First-principles data

Formula & Symmetry & Case & Method & Remark & Result & experiment \\
\hline
GeSe & P63/mmc & -2.4% biaxial strain in the (10-10) plane & PBEsol & - & density of states within about 0.2 eV of the Fermi level 0.252 states/eV per atom; mean Fermi velocity 4.944 10⁵ m/s; energy relative to the unstrained cell 8.065 meV/atom; mean in-plane stress, positive in tension -2.584 GPa & - \\
Pd2AgCu2In & P3m1 & on the lattice of Ni2AgCu2In & r2SCAN & - & density of states within about 0.2 eV of the Fermi level 0.289 states/eV per atom & - \\
NiRu$_{7}$ & Fm$\bar{3}$m & - & PBEsol+SOC & doubtful & density of states within about 0.2 eV of the Fermi level 0.984 states/eV per atom & - \\
GaHf$_{2}$C & R3m & external pressure of 8 GPa & PBEsol & doubtful: the average over energy may be far from the value at the Fermi level itself, and can even change the other way & density of states within about 0.2 eV of the Fermi level 0.281 states/eV per atom & - \\
ZrHfSbP & P$\bar{6}$m2 & at the lattice parameters of HfZrAsP & r2SCAN & - & density of states within about 0.2 eV of the Fermi level 0.208 states/eV per atom; shear modulus (Hill average) 92.51 GPa; Young's modulus (Hill average) 236.6 GPa; elastic constant C11 250.5 GPa; elastic constant C12 122.4 GPa; elastic constant C13 146.4 GPa & - \\
Y2ZnIn & Imm2 & - & HSE12 & - & density of states within about 0.2 eV of the Fermi level 0.472 states/eV per atom; mean Fermi velocity 4.044 10⁵ m/s & - \\
Ta$_{2}$Se$_{3}$ & P2$_{1}$/m & under biaxial strain of +3% in the (001) plane, other dimensions fixed & OFR2 & - & density of states within about 0.2 eV of the Fermi level 0.453 states/eV per atom & - \\
AuRu$_{2}$Y$_{3}$ & P4/mmm & - & PBEsol & - & density of states within about 0.2 eV of the Fermi level 0.498 states/eV per atom; shear modulus (Hill average) 44.25 GPa; Young's modulus (Hill average) 117.4 GPa; elastic constant C11 199.3 GPa; elastic constant C12 55.24 GPa; elastic constant C13 87.68 GPa & - \\
Gd$_{3}$O$_{2}$F$_{4}$ & I4/mmm & - & r2SCAN & - & density of states within about 0.2 eV of the Fermi level 0.405 states/eV per atom; spin polarisation near the Fermi level -66.12 %; shear modulus (Hill average) 70.52 GPa; Young's modulus (Hill average) 180.5 GPa; elastic constant C11 211.2 GPa; elastic constant C12 66.71 GPa & - \\
Al$_{3}$Ru$_{2}$ & I4/mmm & - & HSE06 & - & density of states within about 0.2 eV of the Fermi level 0.183 states/eV per atom & - \\
CuSrO$_{2}$ & Cmcm & +1% strain applied along the [010] axis & LDA & - & density of states within about 0.2 eV of the Fermi level 0.762 states/eV per atom; largest spin moment on one atom 0.001 μB & - \\
FeB & Pnma & magnetic moments reversed on every other (010) plane & r2SCAN & - & density of states within about 0.2 eV of the Fermi level 0.418 states/eV per atom; largest spin moment on one atom 1.614 μB & FeB (Pnma): ordered moment 1.1 μB (for Fe, 4 K, magnetisation) \\
CoHf$_{2}$N$_{2}$ & I4/mmm & - & PBEsol+SOC & - & density of states within about 0.2 eV of the Fermi level 0.366 states/eV per atom; largest orbital moment on one atom, in size 0.021 μB & - \\
MgPd6In & P4/mmm & - & r2SCAN+D3(BJ)-ATM & - & density of states within about 0.2 eV of the Fermi level 0.894 states/eV per atom & - \\
InFeMn$_{6}$O$_{2}$ & Fm$\bar{3}$m & - & MVS & - & density of states within about 0.2 eV of the Fermi level 0.628 states/eV per atom; spin polarisation near the Fermi level -30.68 %; largest spin moment on one atom 3.871 μB & - \\
BiSc$_{4}$Te$_{2}$Se & I4/mmm & - & SOGGA & - & density of states within about 0.2 eV of the Fermi level 0.523 states/eV per atom & - \\
Al$_{4}$Ni$_{2}$CuIr & R$\bar{3}$m & - & HISS+SOC & - & density of states within about 0.2 eV of the Fermi level 0.194 states/eV per atom & - \\
HgPbSe$_{2}$ & P4/mmm & - & WC & - & density of states within about 0.2 eV of the Fermi level 0.342 states/eV per atom & - \\
2H-NbSe2 & P63/mmc & - & r2SCAN+D3(BJ) & doubtful: a label or description may not fit the structure that was computed & density of states within about 0.2 eV of the Fermi level 0.927 states/eV per atom; shear modulus (Hill average) 23.01 GPa; Young's modulus (Hill average) 59.25 GPa; energy relative to the octahedral (1T) structure -25.28 meV/atom & - \\
Ni$_{2}$FeV & P4/mmm & under biaxial strain of +1% in the (001) plane, other dimensions fixed & PBEsol & doubtful & density of states within about 0.2 eV of the Fermi level 0.820 states/eV per atom; mean Fermi velocity 1.851 10⁵ m/s; spin polarisation near the Fermi level -89.48 %; largest spin moment on one atom 1.587 μB; energy relative to the unstrained cell 2.777 meV/atom; mean in-plane stress, positive in tension 4.444 GPa & - \\
NiGeO$_{2}$ & P4/nmm & - & rev-vdW-DF2 & - & density of states within about 0.2 eV of the Fermi level 0.195 states/eV per atom & - \\
half-Heusler ErNiSb & F-43m & +1% biaxial strain in the (110) plane & PBEsol & - & density of states within about 0.2 eV of the Fermi level 2.630 states/eV per atom; mean Fermi velocity 0.529 10⁵ m/s; spin polarisation near the Fermi level -92.46 %; largest spin moment on one atom 2.653 μB; energy relative to the unstrained cell 2.256 meV/atom; mean in-plane stress, positive in tension 1.645 GPa & - \\
InB$_{3}$N$_{4}$ & Imm2 & at the lattice parameters of GaB$_{3}$N$_{4}$ & rev-vdW-DF2 & - & density of states within about 0.2 eV of the Fermi level 0.045 states/eV per atom & - \\
MoTa$_{2}$Ti & Immm & - & r2SCAN & - & density of states within about 0.2 eV of the Fermi level 1.054 states/eV per atom; mean Fermi velocity 4.016 10⁵ m/s; shear modulus (Hill average) 72.81 GPa; Young's modulus (Hill average) 193.3 GPa; Poisson's ratio (Hill average) 0.328; longitudinal speed of sound in a polycrystal 4.818 km/s & - \\
Sn$_{2}$Ag$_{3}$Sb & P4/mmm & - & rSCAN & - & density of states within about 0.2 eV of the Fermi level 0.359 states/eV per atom & - \\
In$_{2}$Pd$_{2}$AgNi & P3m1 & at the lattice parameters of NiAgCu$_{2}$In$_{2}$ & BLYP & - & density of states within about 0.2 eV of the Fermi level 0.454 states/eV per atom & - \\
CrV$_{6}$Ge & Pm$\bar{3}$ & +2.4% strain applied along the [001] axis & PBEsol & - & density of states within about 0.2 eV of the Fermi level 0.868 states/eV per atom; energy relative to the unstrained cell 6.216 meV/atom; uniaxial stress, positive in tension 6.442 GPa & - \\
W5Ag3 & Cmm2 & - & optB86b-vdW & - & density of states within about 0.2 eV of the Fermi level 0.604 states/eV per atom & - \\
In$_{2}$Se & C2/m & - & WC & - & density of states within about 0.2 eV of the Fermi level 0.173 states/eV per atom & - \\
AlInSb$_{2}$ & Cm & - & r2SCAN & - & density of states within about 0.2 eV of the Fermi level 0.397 states/eV per atom; mean Fermi velocity 9.170 10⁵ m/s & - \\
IrF$_{4}$ & Fdd2 & external pressure of 7.5 GPa & PBEsol & - & density of states within about 0.2 eV of the Fermi level 0.621 states/eV per atom; spin polarisation near the Fermi level -93.32 % & - \\
Ga$_{2}$InBSb$_{4}$ & R3m & external pressure of 1 GPa & PBEsol & - & density of states within about 0.2 eV of the Fermi level 0.086 states/eV per atom & - \\